Calculated properties

Task: estimate the PBEsol+D3 result for Ca2PF in Pmmn (+1% biaxial strain in the (001) plane).
Answer: atomic volume 20.6 A^3/atom

Q: What does vdW-DF give for GaIrZrMg in F-43m, No. 216?
A: The atomic volume is 17.4 A^3/atom.

As measured, TiO2 (Pbca) has a volume of 10.72 Å³/atom (diffraction).
Q: What does rigid-ion Morse (force field) give for brookite TiO2?
A: The atomic volume is 10.8 A^3/atom.

Task: estimate the PBEsol result for BaSrZn4In2Ga2 in Amm2.
Answer: atomic volume 22.3 A^3/atom

Q: What does r2SCAN give for Al2SiS in I-42d, No. 122 (-2% [100] uniaxial strain)?
A: The atomic volume is 21.4 A^3/atom.

Q: What does PET-OMat-S (machine-learned potential) give for GaB2NAs2 in P3m1 (at 3 GPa)?
A: The atomic volume is 13.1 A^3/atom.

Q: What does MACE-MPA-0+D3(BJ) (machine-learned potential) give for RhClIBr in C2, No. 5?
A: The atomic volume is 26.7 A^3/atom.

Experiment gives unstrained BiBaO3 (C2/m) a volume of 16.51 Å³/atom (diffraction).
Q: What does PBEsol give for monoclinic BiBaO3 in C2/m, No. 12 (-1% (001) biaxial strain)?
A: The atomic volume is 16.2 A^3/atom.

Task: estimate the WC result for RhLiRbCsBr6 in P3m1, No. 156.
Answer: atomic volume 30.4 A^3/atom

Task: estimate the SevenNet-0 (machine-learned potential) result for Sc3LuN4 in P-6m2, No. 187.
Answer: atomic volume 14.1 A^3/atom

Task: estimate the PBEsol result for Cd2ZnTe3 in P3m1, No. 156.
Answer: atomic volume 32.0 A^3/atom

Q: What does PET-MAD-S 1.6 (machine-learned potential) give for KRbLi2I4 in Amm2?
A: The atomic volume is 38.6 A^3/atom.

Task: estimate the PBEsol result for Rb2CdF2Cl2 in I4/mmm.
Answer: atomic volume 23.4 A^3/atom

Task: estimate the rVV10 result for F in I4/m, No. 87.
Answer: atomic volume 15.4 A^3/atom

As measured, unstrained NbKO3 (P4mm) has a volume of 12.98 Å³/atom (diffraction).
Task: estimate the PBEsol result for rhombohedral NbKO3 (+0.8% (11-20) biaxial strain).
Answer: atomic volume 13.0 A^3/atom

Task: estimate the revTPSS result for Mg2PbS3 in P-3m1.
Answer: atomic volume 20.4 A^3/atom

Q: What does HSEsol give for AlGaLi2O4 in I-4, No. 82?
A: The atomic volume is 10.2 A^3/atom.

Q: What does PBEsol give for Cd3Sn3Se2Te4 in C2/m?
A: The atomic volume is 27.4 A^3/atom.

Q: What does SOGGA give for HgPt2Fe in P4/mmm, No. 123?
A: The atomic volume is 15.2 A^3/atom.

Task: estimate the HISS result for AlBa3O5 in I4/mcm, No. 140.
Answer: atomic volume 16.6 A^3/atom

Q: What does r2SCAN give for TaSrP2O8 in C2/m, No. 12?
A: The atomic volume is 13.6 A^3/atom.

Task: estimate the HISS result for SrMgAg in P4/nmm.
Answer: atomic volume 29.7 A^3/atom

Task: estimate the PBEsol result for Al3B2As5 in Imm2 (-3% biaxial strain in the (100) plane).
Answer: atomic volume 18.0 A^3/atom

Q: What does PET-MAD-S 1.6+D3(BJ) (machine-learned potential) give for Ga2CuAgTe3S in Cm, No. 8 (-1.5% (001) biaxial strain)?
A: The atomic volume is 25.7 A^3/atom.